Calculated properties

DFT (PBEsol) run on SnGa4S7 in Pc, +2% biaxial strain in the (001) plane finished: volume per atom = 24 Å3/atom; vs measured: unstrained SnGa4S7 (Pc): volume 22.91 Å³/atom (293 K, diffraction)
HSEsol run on beta-AgGaO2, shear strain of +5.4% between the [001] and [010] directions finished: calculated direct band gap = 1.791 eV, median photon energy hν for optical transitions = 8.653 eV; vs measured: unstrained AgGaO2 (β, cristobalite structure, Pna21): band gap 2.18 eV
r2SCAN meta-GGA run on Fe2P2Ta in P-3m1 finished: DOS within ~0.2 eV of EF = 0.885 states/eV per atom
DFT (PBEsol) run on HfPt6Y in Amm2 finished: DOS within ~0.4 eV of EF = 0.460 states/eV per atom, total energy with respect to the P4/mmm-ordered phase = 2.954 meV atom⁻¹
HSE06 hybrid DFT run on CuRhSnTi in F-43m finished: calculated direct band gap = 1.534 eV
HSE06 hybrid DFT run on Sr2CoAl in R3m, on the lattice of Sr2PdAl finished: DOS within ~0.2 eV of EF = 0.733 states/eV per atom, mean Fermi velocity ⟨vF⟩ = 4.270 10⁵ m/s
PBEsol+DMFT run on Fe5Pd2Pt2 in C2/m finished: largest long-lived d-shell local moment in the paramagnetic state = 2.455 μB, largest equal-time local magnetic moment of any d shell = 2.738 μB
r2SCAN meta-GGA run on Cu2HgGeSe3Te in Cm, +3.6% uniaxial strain along [010] finished: DOS within ~0.2 eV of EF = 0.071 states/eV per atom, energy difference ΔE with respect to the unstrained lattice = 5.646 meV atom⁻¹, uniaxial tensile stress (negative in compression) = 2.073 GPa
r2SCAN meta-GGA run on Mg4Pd3Zn in R-3m finished: DOS within ~0.2 eV of EF = 0.337 states/eV per atom
r²SCAN+D3(BJ) run on 1T-PtS2 (remark: doubtful) finished: harmonic mean of the directional hole effective masses = 1.199 m0
r2SCAN meta-GGA run on Ge5Rh10Ti in Pm finished: enthalpy of formation = -0.6 eV atom⁻¹
SOGGA run on Pb7SnS8 in Fm-3m finished: bulk modulus B0 = 61 GPa
HSE06 hybrid DFT run on NaRuBiSbO6 in R3 finished: calculated VBM–CBM gap = 0.0 eV
OFR2 run on G-phase Al12Mn finished: volume per atom = 16 Å3/atom
DFT (PBEsol) run on AsBiSb2Sc4 in P2/m, at 1.5 GPa finished: volume per atom = 23 Å3/atom
r2SCAN meta-GGA run on PdPt in Cmmm finished: volume per atom = 15 Å3/atom
HSE06+D3 run on C4H5NO4S in P-1, +4.5% biaxial strain in the (001) plane, other dimensions held finished: average nearest-neighbour interatomic distance = 1.201 Å, shortest N nearest-neighbour distance = 1.042 Å, d_max from N to its first coordination shell = 1.042 Å
GLLB-SC run on I6MgSr2 in C2/m finished: calculated VBM–CBM gap = 5.8 eV
r2SCAN meta-GGA run on Nb3NiRu4 in I4/mmm (remark: doubtful: it includes the strain energy of another functional's geometry) finished: enthalpy of formation = -0.2 eV atom⁻¹
DFT (PBEsol) run on Cu2In2SbSn in R3m finished: isotropic shear modulus μ (Hill approximation) = 19.86 GPa, Hill-averaged Young's modulus = 54.66 GPa, elastic stiffness c11 = 101.3 GPa, elastic stiffness c12 = 57.25 GPa, elastic stiffness c13 = 63.12 GPa, elastic stiffness c33 = 92.81 GPa
DFT-LDA run on AsCsCu in C2/m, (100) biaxial strain, ε∥ = -1.5%, ε⊥ = 0 finished: DOS within ~0.2 eV of EF = 0.696 states/eV per atom
DFT (PBEsol) run on AuH6LiRb2 in I4/mmm, +1% strain applied along the [100] axis finished: energy difference ΔE with respect to the unstrained lattice = 0.085 meV atom⁻¹, uniaxial tensile stress (negative in compression) = 0.281 GPa
DFT (PBEsol) run on Pb6SSeTe4 in Cm, -1% biaxial strain in the (100) plane finished: energy difference ΔE with respect to the unstrained lattice = 2.709 meV atom⁻¹, mean in-plane stress σ∥ (positive = tensile) = -1.413 GPa
DFT (PBEsol) run on AgNi2S4V in P-42m, +2% (001) biaxial strain finished: lattice parameter a = 5.363 Å, lattice parameter c = 5.620 Å, crystallographic density Dx = 4.155 g/cc, average nearest-neighbour interatomic distance = 2.245 Å, shortest Ni nearest-neighbour distance = 2.215 Å, d_max from Ni to its first coordination shell = 2.215 Å